| formula | space group | system | functional | remark | result | measured |
|---|---|---|---|---|---|---|
| CdZnS2 | P3m1 | P3m1 order with 12% unlike pairs | rSCAN | doubtful: it includes the strain energy of another functional's geometry | relative energy taking the P3m1 atomic ordering with 25% unlike-species pairs as zero -0.092 meV per atom | - |
| Zn2HfZrO6 | P4/mmm | - | DFT-r2SCAN | doubtful | density of states N(E) averaged over approximately E_F ± 0.2 eV 0.123 states/eV per atom | - |
| hexagonal In₂GaAlS₆ | #187 | - | DFT-PBEsol | - | compression modulus 83 GPa | - |
| tetragonal LaTi₂TaO₈ | #119 | - | DFT-PBEsol | - | calculated smallest direct gap 2.673 eV | - |
| orthorhombic InGaAsSb | #25 | - | DFT-PBE | - | enthalpy of formation -0.2 eV/atom | - |
| FeSb2 | Pnnm | on the lattice of RuSb2 | TPSS | - | density of states N(E) averaged over approximately E_F ± 0.2 eV 0.794 states/eV per atom; spin polarization near the Fermi level -60.52 %; largest local spin magnetic moment μ_spin 0.990 μB | - |
| Co3PdNi3 | R3 | - | EAM (force field) | - | softest optical mode frequency at q = 0 (negative if unstable) 137.0 cm-1 | - |
| boron nitride (BN) | - | ultrathin sheet, strained +2.25% along both in-plane axes | MACE-MPA-0 (machine-learned potential) | without LO-TO splitting | ω_max(Γ) 706 cm-1 | - |
| TiNb2CN2 | P3m1 | - | DFT (LDA) | - | density of states N(E) averaged over approximately E_F ± 0.2 eV 0.436 states/eV per atom | - |
| cubic Li₂LaAl | #225 | - | WC | doubtful | ⟨v_F⟩ 3.615 10⁵ m/s | - |
| NaSbSSe | R3m | - | DFT-PBE | - | softest optical mode frequency at q = 0 (negative if unstable) 62.06 cm-1 | - |
| tetragonal Ba₂Zr₂N₃F₃ | #99 | - | DFT-PBE | - | enthalpy of formation -2.2 eV/atom | - |
| monoclinic Ge₂Si₅C₅ | #8 | at a pressure of 16 GPa | DFT-PBE | doubtful: the cell isn't fully relaxed | V/N 12 A^3/atom | - |
| 1T-ZrSe2 | P-3m1 | on the lattice of SnSe2 | optB88-vdW | - | calculated smallest direct gap 0.780 eV | unstrained ZrSe2 (P-3m1): smallest direct gap = 1.61 eV |
| orthorhombic Ge₃SO₆ | #63 | at a pressure of 2 GPa | PBE0@PBE | - | calculated band-gap energy 4.7 eV | - |
| tetragonal indium monosulfide (InS) | #140 | -1.5% [110] uniaxial strain | DFT (LDA) | - | average lateral strain 0.444 % | - |